DFT results

CsCl-type AlCo by SevenNet-0 (machine-learned potential) -> longitudinal speed of sound in a polycrystal 6.910 km/s, transverse speed of sound in a polycrystal 3.495 km/s, elastic Debye temperature 514.8 K; vs experiment: Debye temperature 630 K (calorimetric, adiabatic low-temperature calorimetry)
CaCu2Al intermetallic (space group R-3m, no. 166) by SevenNet-l3i5 (machine-learned potential) -> lowest optical phonon at the zone centre (negative if imaginary) 110.7 cm⁻¹
MnFe2Ni intermetallic (space group P4/mmm, no. 123), +1.6% biaxial (001) strain at constant perpendicular cell length by GGA-PBEsol (remark: doubtful) -> mean distance to the nearest neighbour 2.473 Å, shortest distance from Fe to its first shell of neighbours 2.470 Å, longest distance from Fe to its first shell of neighbours 2.499 Å
NiAl intermetallic (space group R-3m, no. 166) by GGA-PBEsol -> volume 12 Å³/atom; vs experiment: NiAl (Pm-3m): volume 11.96 Å³/atom (diffraction)
scandium lead tantalum oxide (ScPb2TaO6) (space group P4/mbm, no. 127), -1% uniaxial deformation along [100] by HSE -> computed smallest direct gap 2.868 eV, energy relative to the unstrained cell 1.046 meV/atom, uniaxial stress, positive in tension -2.320 GPa
Ga4In3Sb3As4 (space group R3m, no. 160), biaxially strained by -3% in the (10-10) plane by r²SCAN -> volume 27 Å³/atom
Ta7VAu4 intermetallic (space group I4mm, no. 107) by HSE -> formation energy -0.1 eV/atom
iridium ruthenium nickel silicide (IrRuNiSi3) (space group Pm, no. 6) by r²SCAN -> formation energy -0.5 eV/atom